First-principles data

Calculations on Na$_{3}$LiC$_{2}$O$_{6}$ (Cm) with DFT-r2SCAN yield an electron effective mass m* of 0.66 m₀.
With DFT (LDA), we obtain for NaSnBi2 (P4/mmm) (remark: doubtful: it includes the strain energy of another functional's geometry) an excess enthalpy over a mechanical mixture of Pm$\bar{3}$m NaSn$_{3}$ and Pm$\bar{3}$m NaBi$_{3}$ of -7.414 meV atom⁻¹.
With DFT-PBEsol, we obtain for Ge$_{2}$SnSiO$_{8}$ (Immm) a mass per unit volume of 5.952 g cm⁻³, an average nearest-neighbor distance of 1.855 Å, an a-axis length of 5.853 Å, a b lattice parameter of 6.265 Å, a length of lattice vector c of 6.392 Å and a mean bond length at the Si site for 6-fold coordination of 1.838 Å.
With vdW-DF-C09, we obtain for CrF3 (R-3c) a maximum site-projected spin moment of 2.768 μB. In experiments on it, the ordered moment is 3 μB (rhombohedral VF3 type, for Cr, neutron diffraction).
With DFT-PBEsol, we obtain for GaAlNP (Pmc2$_{1}$) a volume of 15 Å^3/atom.
Calculations on a (0 0 1)-oriented surface of stishovite (SiO$_{2}$) (P4$_{2}$/mnm) (9.4 Å film) with DFT-HSE06 yield a calculated band gap E$_{g}$ of 4.4 eV. When bulk SiO2 (P42/mnm) is measured, the optical gap is 8.75 eV (single crystal, 290 K, optical absorption threshold).
Calculations on TaWO$_{4}$ (0 1 0) (Cmmm) (3.6 Å film) with DFT (LDA) yield an electronic density of states near the Fermi level (within about 0.2 eV) of 0.561 states/eV per atom.
With DFT-PBE, we obtain for the (010) surface of TiSi (Cmmm) (10.5 Å film) an electronic density of states near the Fermi level (within about 0.2 eV) of 0.704 states/eV per atom.
With DFT-PBE, we obtain for a neutral O vacancy (next to 1 Al and 1 Ta) in Al2TaNbN4O2 (P1) (30-atom cell, from the pure elements) (remark: doubtful: it includes the strain energy of another functional's geometry) a defect formation energy of 5.7 eV.
With DFT-PBE, we obtain for ordered Mg$_{0.25}$Zn$_{0.75}$O (R$\bar{3}$m) an a-axis length of 3.051 Å and a length of lattice vector c of 29.82 Å.
With PBE+D3(BJ), we obtain for a two-dimensional crystal of NbSSe (P3m1) (3 layers) (remark: doubtful) a vacuum work function of 4.9 eV.
Calculations on K$_{2}$PtC$_{2}$ (P$\bar{3}$m1) with DFT-PBE yield a volume of 25 Å^3/atom.
Calculations on a neutral Al vacancy defect (site 1 of 2) in BaSrAl$_{2}$As$_{2}$ (Pm) (24-atom cell) with DFT-PBEsol yield an average nearest-neighbor outward relaxation at the defect site of 0.037 Å and a maximum host-atom displacement of 0.409 Å.
With DFT-PBE, we obtain for TiNiCu (1 1 0) (I4mm) (8.7 Å film) (remark: doubtful: it includes the strain energy of another functional's geometry) a γ$_{surf}$ of 1.9 J m⁻².
Calculations on pentlandite FeCo$_{8}$S$_{8}$ with DFT-r2SCAN yield a calculated band gap E$_{g}$ of 0.0 eV.
Calculations on SnGeSeTe (11$\bar{2}$0) (R3m) (6.3 Å film) with DFT-PBE yield a calculated band gap E$_{g}$ of 0.6 eV.